Within r²SCAN, tetragonal Dy2 O2 Te1 (space group #139) (remark: 4f moments left out) is found to have a magnetic moment of 0.00 μB/atom. Within r2SCAN0, Y3GaO6 (space group Cmc21) is found to have a theoretical least direct gap of 6.78 eV, a density of 5.49 g/cm³ and an energy above competing phases of 3 meV/atom. Experimentally, it has a band gap of 5.49 eV (powder, UV-visible absorption). monoclinic O6 Pb2 Sb1 Y1 (space group #15) (gap: HSE06, wavelength: 365, pitch: 164, height: 252) was studied in r2SCAN+rVV10 with the gap of HSE06, with independent particles, where its film's refractive index n at 365 nm equals 2.47 and its film's extinction coefficient k at 365 nm equals 0.00. GaAl2N3 (space group Cm) (temperature: 300) was studied in Boltzmann equation in the hybrid HSE06, where its mean lattice thermal conductivity at 300 K by the Boltzmann equation in HSE06 equals 129.16 W/(m K), its lattice thermal conductivity in its worst direction at 300 K by the Boltzmann equation in HSE06 equals 104.59 W/(m K), its ratio of the best direction's lattice thermal conductivity to the worst's at 300 K by the Boltzmann equation in HSE06 equals 1.48, its mean width of the phonons, as a share of their frequency, at 300 K by the Boltzmann equation in HSE06 equals 0.27 % and its share of the lattice thermal conductivity that is tunnelling between modes at 300 K by the Boltzmann equation in HSE06 equals 0.10 %. Within r²SCAN, the (001) face of monoclinic Os1 P1 S1 (space group #14) is found to have a surface energy of 1.49 J/m2. xenotime-type ScAsO4 was studied in r²SCAN, where its electronic permittivity by r2SCAN equals 3.84. Within r²SCAN, Fe3RhAs8 (space group P2/m) is found to have a density of 7.62 g/cm³, an energy above competing phases of 18 meV/atom, a cohesive energy of 3.76 eV/atom and a states at Fermi level of 0.21 per eV per atom. orthorhombic Ga6 Mn2 Zr3 (space group #59) was studied in r²SCAN, where its volume equals 17.0 Å³/atom. Within Boltzmann equation in r2SCAN+rVV10, stannite Cu2CdSiTe4 (space group I-42m) is found to have a share of the lattice thermal conductivity that is tunnelling between modes at 300 K by the Boltzmann equation in r2SCAN of 1.94 %, a ratio of the best direction's lattice thermal conductivity to the worst's at 300 K by the Boltzmann equation in r2SCAN of 1.27, a lattice thermal conductivity in its worst direction at 300 K by the Boltzmann equation in r2SCAN of 4.26 W/(m K), a mean width of the phonons, as a share of their frequency, at 300 K by the Boltzmann equation in r2SCAN of 1.56 % and a mean lattice thermal conductivity in r2SCAN with dispersion forces at 300 K of 5.02 W/(m K). rhombohedral Ca1 Co1 F6 (space group #148) was studied in r2SCAN+U (remark: without scattering by spins), where its lattice thermal conductivity along a at 300 K by the Boltzmann equation in r2SCAN+U equals 1.54 W/(m K), its lattice thermal conductivity along b at 300 K by the Boltzmann equation in r2SCAN+U equals 1.54 W/(m K), its lattice thermal conductivity along c at 300 K by the Boltzmann equation in r2SCAN+U equals 2.20 W/(m K), its lattice thermal conductivity in its best direction at 300 K by the Boltzmann equation in r2SCAN+U equals 2.20 W/(m K) and its mean lattice thermal conductivity with one isotope of each element at 300 K by the Boltzmann equation in r2SCAN+U equals 1.76 W/(m K). Within r²SCAN, tetragonal Au1 Li3 Tl2 (space group #123) is found to have a bulk modulus of 38 GPa. orthorhombic Fe5 Pt1 (space group #65) was studied in r2SCAN, from the optical spectrum, where its plasma energy of the free electrons equals 6.27 eV. monoclinic Hg3 S2 Se1 (space group #5) was studied in HSE, where its formation energy equals -0.26 eV/atom. Within r²SCAN, CrTi3Te6 (space group C2/m) is found to have a formation energy of -0.74 eV/atom. Within r2SCAN+rVV10, BiInS2 (space group Pmc21) is found to have a magnetic moment of 0.00 μB/atom. Within perturbation theory (r2SCAN), monoclinic Ag2 Al2 S3 Te1 (space group #5) is found to have an electronic permittivity, as AMSET was given it of 5.9. The (021) face of orthorhombic Ba2 K1 O1 (space group #67) was studied in r2SCAN+rVV10, where its work function equals 2.42 eV. Within r²SCAN, the (031) face of orthorhombic Nb13 Pd3 (space group #38) is found to have a surface energy of 2.34 J/m2. Within r2SCAN+rVV10, without spin-orbit coupling, over all directions, Ti3Sn2O10 (space group Cmm2) is found to have an electron effective mass of 1.15 m_e. Within r²SCAN, rhombohedral Ba2 O6 Pr1 Sb1 (space group #148) (remark: 4f levels left out) is found to have a theoretical band gap of 4.77 eV. The (001) face of tetragonal In2 Pd8 Te1 (space group #123) was studied in r²SCAN, where its work function equals 4.99 eV. Within r2SCAN+DMFT at 600 K with no U on the anions, hexagonal Li1 N2 Ti3 (space group #194) (double counting: following, bands: r2scan, kelvin: 600, wavelength: 633) is found to have a paramagnet's gap in DMFT's optics of 0.0 eV, a reflectance at 633 nm by DMFT of 56 %, an absorption coefficient at 633 nm by DMFT of 65.1 per μm, a weight of the conductivity under 0.5 eV by DMFT, as a share of the bands' of 100 %, a solar absorptance of a metal's flat surface by DMFT of 41 % and a daylight transmittance of a 10 nm film by DMFT of 27.9 %. Within r²SCAN, Zr2Cu (space group I4/mmm) is found to have a magnetic moment of 0.00 μB/atom. Within r2SCAN+rVV10, orthorhombic Al1 Ba1 La1 O4 (space group #19) is found to have a formation energy of -3.47 eV/atom. LiSb4Te7 (space group P-3m1) was studied in r2SCAN+rVV10, where its spin polarisation of the current, negative for the minority spin equals 0.00 %, its root-mean-square Fermi velocity equals 3.63 10⁵ m/s, its lowest plasma frequency of any direction equals 1.00 eV, its resistivity times mean free path equals 65.9 10⁻¹⁶ Ω m², its resistivity times mean free path, along the best axis equals 50.2 10⁻¹⁶ Ω m² and its resistivity times mean free path, along the worst axis equals 174.2 10⁻¹⁶ Ω m². orthorhombic Cu2 K1 S4 Ta1 (space group #40) was studied in an optimally tuned hybrid with spin-orbit coupling, where its theoretical band gap equals 3.70 eV. Within r²SCAN, hexagonal Cl1 Co2 La2 (space group #187) is found to have a ratio of the second-greatest to the greatest of the three principal plasma energies of 1, a share of sunlight that a flat surface absorbs of 54 %, a transmittance of daylight through a film 200 nm thick of 0.00 %, a plasmonic quality −ε1/ε2 at 555 nm of 0.00, a reflectance at 555 nm of 48 % and a contrast of the reflectance between polarisations at 555 nm of 24 points. LaBO3 (space group Pnma) was studied in HSE, where its lattice thermal conductivity in its best direction at 300 K by the Boltzmann equation in HSE06 equals 3.22 W/(m K). Within HSEsol, of the electrons alone, at long wavelengths, tetragonal Al2 Ge1 N4 Zn1 (space group #121) is found to have a refractive index of 2.158 and a birefringence of 0.001. Lu2ZrO5 (space group Cmcm) was studied in Boltzmann equation in r2SCAN, where its share of the lattice thermal conductivity that is tunnelling between modes at 300 K by the Boltzmann equation in r2SCAN equals 2.35 %, its ratio of the best direction's lattice thermal conductivity to the worst's at 300 K by the Boltzmann equation in r2SCAN equals 1.59, its lattice thermal conductivity in its worst direction at 300 K by the Boltzmann equation in r2SCAN equals 8.73 W/(m K), its mean width of the phonons, as a share of their frequency, at 300 K by the Boltzmann equation in r2SCAN equals 1.67 %, its mean lattice thermal conductivity at 300 K by the Boltzmann equation in r2SCAN equals 11.81 W/(m K) and its mean lattice thermal conductivity in r2SCAN at 300 K in grains of 20 nm equals 3.74 W/(m K). Within r2SCAN+rVV10, tetragonal Cd1 Ge2 P4 Zn1 (space group #82) is found to have a formation energy of -0.20 eV/atom. Within r²SCAN, the (111) face of orthorhombic K2 O3 Pb1 (space group #36) is found to have a surface energy of 0.55 J/m2.